First-principles data

K(O$_2$)$_4$ (space group P1, triclinic) by r²SCAN+rVV10 => formation energy from the elements -0.4 eV atom⁻¹
TiIrZnAl (space group F$\bar{4}$3m, cubic) by DFT (r2SCAN) => formation energy from the elements -0.7 eV atom⁻¹
C$_{16}$H$_{28}$CoN$_2$O$_8$ (space group P$\bar{1}$, triclinic) by r²SCAN+rVV10 => formation energy from the elements -0.4 eV atom⁻¹
V2O3 (space group P-1) by r²SCAN+U => formation energy from the elements -2.5 eV atom⁻¹ [expt.: V2O3 (R-3c): formation enthalpy -1219 kJ/mol (298 K, Kubaschewski thermochemical tables)]
Ba$_2$OIF (space group Cmme, orthorhombic) by r²SCAN+rVV10 => formation energy from the elements -3.1 eV atom⁻¹
Na$_3$OsO$_4$ (space group P2/c, monoclinic) by DFT (r2SCAN) => formation energy from the elements -1.6 eV atom⁻¹
Mo5Mn5Si6 (space group Amm2) by DFT (r2SCAN) => formation energy from the elements -0.4 eV atom⁻¹
DyIrF$_7$ (space group P2$_1$, monoclinic) by DFT (r2SCAN) => formation energy from the elements -2.9 eV atom⁻¹
LaGaZrO$_5$ (space group C2/c, monoclinic) by DFT (r2SCAN) => formation energy from the elements -3.2 eV atom⁻¹
C$_5$H$_{10}$F$_2$N$_2$ (space group C2/c, monoclinic) by r²SCAN+rVV10 => formation energy from the elements -0.4 eV atom⁻¹
Ba$_6$MgIn$_2$ (space group C2/m, monoclinic) by DFT (r2SCAN) => formation energy from the elements -0.3 eV atom⁻¹
Zn$_3$GaAl (space group P6$_3$mc, hexagonal) by DFT (r2SCAN) => formation energy from the elements 0.1 eV atom⁻¹
NbTe$_4$I (space group P2$_1$/c, monoclinic) by r²SCAN+rVV10 => formation energy from the elements -0.4 eV atom⁻¹
Hf3Co (space group Cmcm) by DFT (r2SCAN) => formation energy from the elements -0.2 eV atom⁻¹
Y$_5$Pd$_6$ (space group Cmmm, orthorhombic) by DFT (r2SCAN) => formation energy from the elements -0.9 eV atom⁻¹
BaCu$_2$ZrS$_4$ (space group I222, orthorhombic) by DFT (r2SCAN) => formation energy from the elements -1.3 eV atom⁻¹